{"compound": "Ga5As4Sb", "space_group": "R3m", "method": "PBE", "lattice parameter along the a axis [Å]": 4.134, "c [Å]": 50.64, "mass per unit volume [g/cm^3]": 5.118, "⟨d_NN⟩ [Å]": 2.504}
{"compound": "SnO", "system": "two-dimensional (2D) nanosheet", "method": "PBE", "lattice parameter along the a axis [Å]": 3.834, "⟨d_NN⟩ [Å]": 2.249, "distance between the outermost atomic planes [Å]": 2.354}
{"compound": "chalcopyrite AgGaSe₂", "method": "PBEsol", "single-crystal elastic constant C33 [GPa]": 71.15, "single-crystal elastic constant C44 [GPa]": 23.09, "Poisson's ratio (Voigt–Reuss–Hill average)": 0.361, "v_L (polycrystal) [km/s]": 3.854, "transverse sound velocity v_t of the polycrystalline aggregate [km/s]": 1.795, "Debye characteristic temperature from elastic data [K]": 207.8, "observed": "C33 = 70.7 GPa (inelastic neutron scattering), C44 = 21.2 GPa (inelastic neutron scattering), Debye temperature = 156 K (chalcopyrite)"}
{"compound": "cubic LaAlO₃", "method": "r2SCAN", "formation energy [eV per atom]": -3.62, "observed": "LaAlO3 (perovskite, R-3c): formation enthalpy = -1801.6 kJ/mol (298 K)"}
{"compound": "Sc₃AlO₆", "space_group": "#8", "system": "+1.6% uniaxial strain along [010]", "method": "PBE", "electron effective mass [m₀]": 1.69}
{"compound": "Sc₄CdPb", "space_group": "#187", "method": "PBEsol", "lattice parameter along the a axis [Å]": 5.010, "c [Å]": 6.188, "mass per unit volume [g/cm^3]": 6.165, "⟨d_NN⟩ [Å]": 2.953, "distance from lead to the closest atom in its first coordination shell [Å]": 2.893, "longest Pb–X distance (X = first-shell neighbor) [Å]": 3.285}
{"compound": "ordered Si₀.₅Ge₀.₅", "space_group": "#51", "system": "-2.4% uniaxial strain along [001], other dimensions held", "method": "GFN1-xTB (tight binding)", "remark": "without LO-TO splitting", "highest phonon wavenumber at q = 0 (without LO–TO splitting) [cm^-1]": 455, "observed": "Si0.5Ge0.5 (diamond-type random alloy, Fd-3m): highest zone-centre phonon = 490 cm⁻¹ (film, 300 K, Raman scattering)"}
{"compound": "Mg₄CI₄", "space_group": "#139", "method": "SevenNet-l3i5 (machine-learned potential)", "remark": "doubtful: it relaxed to a cell whose proportions differ from the given one's by over 8%; without LO-TO splitting", "highest phonon wavenumber at q = 0 (without LO–TO splitting) [cm^-1]": 437}